Computed values

- tungsten molybdenum selenide (WMoSe4), free-standing 2D crystal: PBE+SOC E_vac − E_VBM 5.08 eV
- Nb3Ti2N5 (I4/mmm): PET-OMat-S (machine-learned potential) isotropic shear modulus μ (Hill approximation) 119.6 GPa, Hill-averaged Young's modulus 314.2 GPa, elastic stiffness c11 466.1 GPa, elastic stiffness c12 265.5 GPa, elastic stiffness c13 138.5 GPa, elastic stiffness c33 516.7 GPa
- Co4SiSb2 (I4/mcm, no. 140): PBE cell volume per atom 14.2 A^3/atom
- La2NP (R-3m, no. 166), -0.5% isotropic strain within the (0001) plane: PBE strain energy 0.595 meV/atom, mean biaxial stress (tension positive) -0.814 GPa
- PbGeCTe (R3m, no. 160): optB88-vdW (remark: doubtful: it includes the strain energy of another functional's geometry) ΔH_f 0.70 eV atom⁻¹
- InGaPAs (Pmm2, no. 25), uniaxially strained by +2.4% along [010]: LDA frequency of the lowest Γ-point optical mode (negative values denote imaginary frequencies) 68.10 1/cm
- PbGeCO (P3m1): r2SCAN ΔH_f 0.41 eV atom⁻¹
- NaLiTaNbO6 (R3), +1.5% biaxial strain in the (0001) plane, other dimensions held: HSE06@PBE calculated E_g 4.99 eV
- rock-salt HfN: PBE cell volume per atom 11.7 A^3/atom [lab value: volume = 11.53 Å³/atom (diffraction)]
- MoTiSe4, sheet: AM05 electron work function 4.94 eV
- rutile-type SiO2: TPSS (remark: doubtful: it includes the strain energy of another functional's geometry) ΔH_f -2.77 eV atom⁻¹ [lab value: formation enthalpy = -874.4 kJ/mol, or -3.0207 eV/atom (stishovite, 298 K)]
- LaScY2O6 (R3), on the lattice of LaScBi2O6: PBE mean NN distance 2.277 Å, mean distance between the Y site and its first-shell neighbors 2.348 Å
- chromium chloride (CrCl3), free-standing 2D crystal: PBEsol E_vac − E_VBM 6.47 eV
- vacancy-ordered double perovskite Cs2TeCl6 (Fm-3m), +1% biaxial strain in the (001) plane: PBEsol (remark: without LO-TO splitting) highest-frequency Γ mode without LO–TO splitting 278 1/cm [lab value: unstrained Cs2TeCl6 (Fm-3m): highest zone-centre phonon = 286 cm⁻¹ (powder, Raman)]
- vanadium tantalum oxide (VTaO4) (Cmc2_1, no. 36), same cell size and shape as ScTaO4: PBE largest on-site spin moment 1.773 μ_B
- GeSc2Te4 (R-3m, no. 166): rVV10 ΔH_f -0.83 eV atom⁻¹
- PbGePAs (R3m, no. 160): LDA cell volume per atom 23.6 A^3/atom
- Nb3Ru2Al7 (Fmmm), -0.5% biaxial strain in the (100) plane: PBEsol cell volume per atom 15.2 A^3/atom
- zinc sulfide (ZnS) (P3m1, no. 156), biaxially strained by +2.4% in the (0001) plane, cell otherwise fixed: PBE m_h* (harmonic average over directions) 0.391 m_0, strain energy 10.88 meV/atom, mean biaxial stress (tension positive) 3.643 GPa [lab value: unstrained ZnS (phase not stated): hole mass = 0.59 m_e]
- CaF2-type NiSi2: GFN1-xTB (tight binding) (remark: without LO-TO splitting) highest-frequency Γ mode without LO–TO splitting 185 1/cm
- CdGeN2 (R3m): PBE lattice constant a 3.349 Å, c 17.41 Å, D_calc 6.274 g/cm^3, mean NN distance 1.947 Å, d_min(N–first shell) 1.771 Å, distance from nitrogen to the furthest atom in its first coordination sphere 2.308 Å
- Ni3Au3Sn2 (Pmm2): PBE DOS near E_F (about ±0.2 eV) 0.583 states/eV per atom
- hafnium zirconium tin sulfide (HfZrSnS6) (P3m1, no. 156): rev-vdW-DF2 m_h* (harmonic average over directions) 0.666 m_0
- barium ruthenium tin oxide (Ba2RuSnO6) (P4/mmm, no. 123): PBE DOS near E_F (about ±0.2 eV) 0.317 states/eV per atom